DFT results

Q: What does GGA-PBEsol give for Nb2TaVC2 (Cm)?
A: The lowest optical phonon at the zone centre (negative if imaginary) is 141.4 cm⁻¹, the electron-phonon coupling constant λ is 0.205 and the electrons' mean free path at 300 K is 11.81 nm.

Task: estimate the GGA-PBEsol result for tetragonal VNb<sub>2</sub>Mn<sub>3</sub> (P4/mmm, no. 123) (keeping the TaNb<sub>2</sub>Mn<sub>3</sub> lattice) (remark: without LO-TO splitting).
Answer: top optical phonon 313 cm-1

Task: estimate the rMS-RPBEl result for hexagonal Ti<sub>6</sub>ZnSb<sub>2</sub> (P-62m, no. 189).
Answer: density of states within about 0.2 eV of the Fermi level 0.713 states/eV per atom

Task: estimate the HSE result for hexagonal BaCuSn (P-6m2, no. 187) (remark: without LO-TO splitting).
Answer: top optical phonon 177 cm-1

Q: What does HSE give for monoclinic Ga<sub>2</sub>B<sub>2</sub>AsP<sub>3</sub> (Pm, no. 6)?
A: The energy of formation is -0.2 eV/atom.

Q: What does v2-sregTM give for rhombohedral In<sub>4</sub>GaAsSb<sub>4</sub> (R3m, no. 160) (at a pressure of 3 GPa)?
A: The calculated band gap is 0.0 eV.

Task: estimate the r²SCAN result for triclinic La<sub>2</sub>Au<sub>2</sub>S<sub>5</sub>O (P1, no. 1).
Answer: hole mass (harmonic mean over directions) 1.569 m_e, highest zone-centre vibration of the computed cell 411.3 cm⁻¹ and energy of mixing from LaAuO3 and LaAuS3 in the P21/m structure 37.28 meV/atom

Task: estimate the r²SCAN result for Mg2Se3S (Pm).
Answer: mean electron mass 0.18 m_e

Task: estimate the GGA-PBEsol result for monoclinic ZnSiO<sub>3</sub> (zinc metasilicate) (C2/m, no. 12).
Answer: elastic Debye temperature 568.0 K

Q: What does r2SCAN-L give for trigonal Ni<sub>2</sub>Ga<sub>2</sub>Sn (P-3m1, no. 164) (-1.5% (0001) biaxial strain)?
A: The density of states within about 0.2 eV of the Fermi level is 0.257 states/eV per atom and the mean in-plane stress, positive in tension is -3.158 GPa.

Q: What does OFR2 give for orthorhombic Ti<sub>2</sub>Rh<sub>4</sub>SiGe (Cmmm, no. 65)?
A: The density of states within about 0.2 eV of the Fermi level is 0.382 states/eV per atom.

Q: What does WC give for trigonal SrCa<sub>2</sub>F<sub>6</sub> (P-31m, no. 162) (-0.8% (0001) biaxial strain)?
A: The energy relative to the unstrained cell is 0.465 meV/atom and the mean in-plane stress, positive in tension is -0.565 GPa.

Q: What does HSE give for monoclinic BaMgTeSe (Pm, no. 6)?
A: The calculated band gap is 2.4 eV.

Experimentally, SrF2 (Fm-3m) has a volume of 15.54 Å³/atom (diffraction).
Task: estimate the DFT-LDA result for cubic SrF2 (Fm-3m).
Answer: volume 15 Å³/atom

Q: What does HSE give for Nb3W2Mo2 (R-3m)?
A: The calculated band gap is 0.0 eV.

Q: What does GGA-PBEsol give for orthorhombic Ba<sub>3</sub>Sr<sub>4</sub>O<sub>7</sub> (Immm, no. 71)?
A: The static permittivity is 54.

Q: What does r²SCAN give for tetragonal Zn<sub>4</sub>IrCu (I4/mmm, no. 139) (remark: without LO-TO splitting)?
A: The top optical phonon is 280 cm-1.

Task: estimate the r2SCAN+D3(BJ) result for MoWNb2S4Se4 (Pmm2).
Answer: volume 20 Å³/atom

Measurements on SiO2 (P3221) find a volume of 13.03 Å³/atom (diffraction).
Q: What does rVV10 give for trigonal SiO<sub>2</sub> (silicon(IV) oxide) (P-3m1, no. 164)?
A: The volume is 10 Å³/atom.

Task: estimate the DFT-LDA result for tetragonal RbNaTl<sub>2</sub>Si<sub>2</sub> (P4mm, no. 99) (remark: doubtful).
Answer: density of states within about 0.2 eV of the Fermi level 0.290 states/eV per atom

Q: What does r2SCAN+D3(BJ) give for monoclinic ReMo<sub>2</sub>S<sub>5</sub>Te (Cm, no. 8)?
A: The volume is 19 Å³/atom.

Q: What does MACE-MPA-0 (machine-learned potential) give for hexagonal YMo<sub>2</sub>B<sub>6</sub> (P6/mmm, no. 191)?
A: The volume is 10 Å³/atom.

Q: What does r2SCAN+D4 give for tetragonal Rb<sub>2</sub>Ca<sub>2</sub>SbBi (P4mm, no. 99) (uniaxial [100] strain of +3%, laterally clamped)?
A: The lowest optical phonon at the zone centre (negative if imaginary) is 40.35 cm⁻¹, the mean electronic relative permittivity is 5.766 and the long-wavelength refractive index (mean over directions) is 2.401.

Q: What does GGA-PBEsol give for tetragonal K<sub>2</sub>CdSiTe<sub>4</sub> (I-42m, no. 121)?
A: The calculated smallest direct gap is 0.981 eV.